Simulation summary

compound & space group & measured & method & cell volume per atom [Å3/atom] \\
\hline
MgHfN2 & P3m1 & - & r2SCAN meta-GGA & 12.4 \\
BaYSn₂Se & P4/nmm & - & r²SCAN+rVV10 & 30.2 \\
Sc₅GaN₅ & P4/mmm & - & r2SCAN meta-GGA & 11.9 \\
As₂Te₃ & C2 & As2Te3 (C2/m): volume = 28.47 Å³/atom (diffraction) & r²SCAN+rVV10 & 31.6 \\
LiRe₂Al & P4mm & - & DFT (PBEsol) & 13.8 \\
Cd4PS2Cl & I-4 & - & r²SCAN+rVV10 & 26.1 \\
Ac₂O₃ & P-3m1 & volume = 18.16 Å³/atom (diffraction) & r²SCAN+rVV10 & 18.1 \\
Zr₃₂BC₂₄N₇ & P4/mmm & - & r2SCAN meta-GGA & 12.9 \\
IrAs2 & Fdd2 & IrAs2 (P21/c): volume = 17.34 Å³/atom (diffraction) & r2SCAN meta-GGA & 17.7 \\
LaNbO₄ & I4₁/a & LaNbO4 (C2/c): volume = 13.95 Å³/atom (diffraction) & r2SCAN meta-GGA & 14.2 \\
TiO₂ & C2/m & TiO2 (P42/mnm): volume = 10.39 Å³/atom (300 K, diffraction) & r2SCAN meta-GGA & 12.5 \\
Ag2BiIClF3 & P-1 & - & HSE06 hybrid DFT & 26.1 \\
Rb2MgZn2Si2H10 & P-1 & - & r²SCANh & 15.6 \\
Rh₃SbTe₂ & Cmcm & - & r²SCAN+rVV10 & 19.5 \\
TiAl₂Si & I-4m2 & - & r2SCAN meta-GGA & 14.6 \\
MoIrB & P6₃mc & - & r2SCAN meta-GGA & 12.2 \\
ordered CaTe₀.₅S₀.₅ & R-3m & - & r²SCAN+rVV10 & 27.1 \\
Rb₁₅Ag₈Tb₈CuCl₄₈ & R3m & - & r²SCAN+rVV10 & 29.6 \\
AgInGa14O24 & P1 & - & r²SCANh & 10.8 \\
Zr₈Rh₇Bi₈ & F-43m & - & r2SCAN meta-GGA & 22.5 \\
ZrGaAlSi & I-4m2 & - & r2SCAN meta-GGA & 16.6 \\
Mg₃₂TeSe₂₅S₆ & R3m & - & r2SCAN meta-GGA & 20.1 \\
Li₂₉Mg₆Ni₄ & I4/mmm & - & r2SCAN meta-GGA & 19.0 \\
Ca₂NF & I4₁/amd & - & r2SCAN meta-GGA & 15.3 \\